First-principles data

| Formula | Symmetry | System | Method | Remark | Result | measured |
|---|---|---|---|---|---|---|
| GaSnSb | P-3m1 | +3% uniaxial strain along [1-100] | HSE06 | - | cell volume per atom 31.9 Å³ per atom | - |
| Ca2Rh3Sb | R-3m, rhombohedral | with the lattice vectors of Ca2Rh3As | LDA | - | density of states within about 0.2 eV of the Fermi energy 0.534 states/eV per atom | - |
| Ta2Se | P4/nmm, tetragonal | - | vdW-DF3-opt1 | - | cell volume per atom 18.7 Å³ per atom | volume = 18.67 Å³/atom (diffraction) |
| V2MoRh | Fm-3m, cubic | - | SG4 | - | density of states within about 0.2 eV of the Fermi energy 1.270 states/eV per atom | - |
| Ba2OsBiO6 | R-3, rhombohedral | +0.75% uniaxial strain parallel to [1-100] | B3LYP | not the ground state | cell volume per atom 15.8 Å³ per atom | - |
| C11b Ti2Pd | - | -0.75% uniaxial strain parallel to [100] | LDA | - | lowest optical-branch frequency at the BZ center (negative for an imaginary mode) 160.3 cm^-1 | - |
| MgAg2SnSe4 | P-42m, tetragonal | uniaxial strain ∥ [001]: +3%, transverse dimensions constant | PBEsol | - | density of states within about 0.2 eV of the Fermi energy 0.118 states/eV per atom; strain energy 4.634 meV/atom; applied uniaxial stress (σ > 0 for tension) 1.824 GPa | - |
| CsH2I | Pmmn, orthorhombic | - | DD-r2SCANH | - | calculated electronic band gap 7.12 eV | - |
| NaLiTa2S4 | P-3m1 | -1.5% biaxial strain in the (0001) plane | r2SCAN | - | cell volume per atom 16.3 Å³ per atom | - |
| LuIn3GaN5 | R3m | - | HSE06 | - | cell volume per atom 14.9 Å³ per atom | - |
| NaLaIn2Cl6 | R3, rhombohedral | - | PET-MAD-S 1.6 (machine-learned potential) | - | compression modulus 15 GPa | - |
| CaPdAl6 | P4/mmm, tetragonal | -0.8% biaxial strain parallel to (001) | HISS | - | cell volume per atom 19.1 Å³ per atom | - |
| TiVGe | P4/nmm, tetragonal | - | PBEsol | - | density of states within about 0.4 eV of the Fermi energy 0.602 states/eV per atom | - |
| ZrAuCu4 | F-43m, cubic | (111) biaxial strain, ε_∥ = +1.6%, ε_⊥ = 0 | PET-MAD-S 1.6 (machine-learned potential) | - | strain energy 6.585 meV/atom; ⟨σ_∥⟩ (tension positive) 4.567 GPa | - |
| YAuAgAl | F-43m, cubic | - | PET-OMat-S (machine-learned potential) | without LO-TO splitting | highest optical phonon frequency at Γ 189 cm^-1 | - |
| CaMgAgLa | Imm2, orthorhombic | - | HSE06 | - | density of states within about 0.4 eV of the Fermi energy 0.677 states/eV per atom; Γ-point frequency of the computational cell's topmost phonon branch 205.3 cm^-1; alloy formation enthalpy from the Fm-3m parent compounds CaMg2La and CaAg2La 39.24 meV/atom | - |
| Nb3Ru | Fm-3m, cubic | under 5 GPa | PBEsol | - | lowest optical-branch frequency at the BZ center (negative for an imaginary mode) 204.9 cm^-1 | - |
| CrB-type ScSi | Cmcm, orthorhombic | under 2.5 GPa | HSE06 | - | cell volume per atom 17.6 Å³ per atom | - |
| BaSn3Pd | I4mm, tetragonal | - | PBEsol | - | phonon-induced electrical resistivity parallel to the basal plane at 300 K 16.39 μΩ·cm; phonon-limited electrical resistivity ρ_c at 300 K 26.34 μΩ·cm; electron-phonon coupling strength λ 0.332; electronic mean free path ℓ at 300 K 10.79 nm | - |
| MoPdNi4 | F-43m, cubic | - | HSE06 | - | cell volume per atom 11.7 Å³ per atom | - |
| Ti3N | R-3c, rhombohedral | - | PBEsol+DMFT | - | highest long-lived on-site d-electron moment in the paramagnetic (PM) phase 0.120 Bohr magnetons; max. d-shell μ_inst 1.601 Bohr magnetons; mass enhancement factor 1.224 | - |
| Zr2AuZn | P4/mmm, tetragonal | - | r2SCAN | - | density of states within about 0.2 eV of the Fermi energy 0.937 states/eV per atom; avg. Fermi velocity v_F 3.667 10⁵ m/s; Drude plasma energy ħω_p averaged over directions 5.105 eV; unscreened plasma energy in the basal plane 5.339 eV; intraband plasma energy for polarisation parallel to the c axis 4.601 eV; ⟨ρλ⟩ (orientational average) 9.672 10⁻¹⁶ Ω m² | - |
| BaCuGaSn2 | I4mm, tetragonal | - | r2SCAN | - | density 6.809 g/cc; average distance from each atom to its closest neighbor 2.776 Å; lattice parameter a 4.736 Å; c-axis lattice parameter 11.05 Å; average of the 5 shortest interatomic distances from the Cu site 2.665 Å | - |
| Ba2SrCaAu | P4/mmm, tetragonal | - | PBEsol | - | density of states within about 0.2 eV of the Fermi energy 0.843 states/eV per atom; G_H 9.70 GPa; Young's modulus E in the Hill approximation 24.95 GPa; elastic stiffness constant C11 36.72 GPa; elastic stiffness constant C12 8.38 GPa; elastic stiffness constant C13 12.43 GPa | - |